First-principles data

As measured, unstrained Fe (Im-3m) has a saturation moment per atom of 2.22 μB (ground state). With LDA (VWN), we obtain for bcc Fe in No. 229 ((110) biaxial strain, ε∥ = +3%, ε⊥ = 0) a net magnetization of 2.16 μ_B/atom.

With HSEsol, we obtain for rhombohedral Ti3VCrN5 in No. 160 a net magnetization of 0.38 μ_B/atom.

With LDA, we obtain for Mn3B7O13Br in F-43c (spins 120° order) a net magnetization of 0.00 μ_B/atom.

Calculations on L12 Fe3Ga (uniaxial strain ε = -1.5% along [111]) with optPBE-vdW yield a net magnetization of 1.73 μ_B/atom.

With optPBE-vdW, we obtain for tetragonal Pt4Ni3Sn in No. 139 (↑↓↑↓ spin stacking of (110) planes) a net magnetization of 0.00 μ_B/atom.

With PBEsol, we obtain for CdCoF5 in Immm (spins ferromagnetic) a net magnetization of 0.51 μ_B/atom.

Calculations on tetragonal NiZrGeAs in No. 129 (at p = 2 GPa) with TASK (remark: doubtful: differences from other cells or methods may come from unequal k-meshes, smearings or other settings) yield a net magnetization of 0.09 μ_B/atom.

Calculations on Fe2Zn3Ge in P63/mmc with rev-vdW-DF2 yield a net magnetization of 0.80 μ_B/atom.

With r2SCAN, we obtain for RuRhNiCo in Cmm2 a net magnetization of 1.30 μ_B/atom.

With r2SCAN, we obtain for tetragonal Ba2FeO5 in No. 107 (parallel spins) (remark: doubtful: the cells may be in different spin or electronic states, so their differences needn't come from the stated change) a net magnetization of 0.26 μ_B/atom.

Calculations on B1 NpSe with HSE06 yield a net magnetization of 2.11 μ_B/atom.

Calculations on rhombohedral FeCo2Ni2 in No. 160 with LDA yield a net magnetization of 1.27 μ_B/atom.

With PBEsol, we obtain for tetragonal SmCuGe in No. 129 (remark: not the ground state) a net magnetization of 1.92 μ_B/atom.

Experimentally, Fe0.6Ni0.4 (alloy, Fm-3m) has a saturation moment per atom of 1.673 μB (5 K, SQUID magnetometry). Calculations on tetragonal Fe3Ni2 in No. 123 with LDA yield a net magnetization of 1.67 μ_B/atom.

Calculations on trigonal W2CrTe4Se2 in No. 156 (FM) with vdW-DF-cx yield a net magnetization of 0.23 μ_B/atom.

With PBEsol, we obtain for rhombohedral InFeB2O6 in No. 148 (magnetic moments in a 120° spiral) a net magnetization of 0.00 μ_B/atom.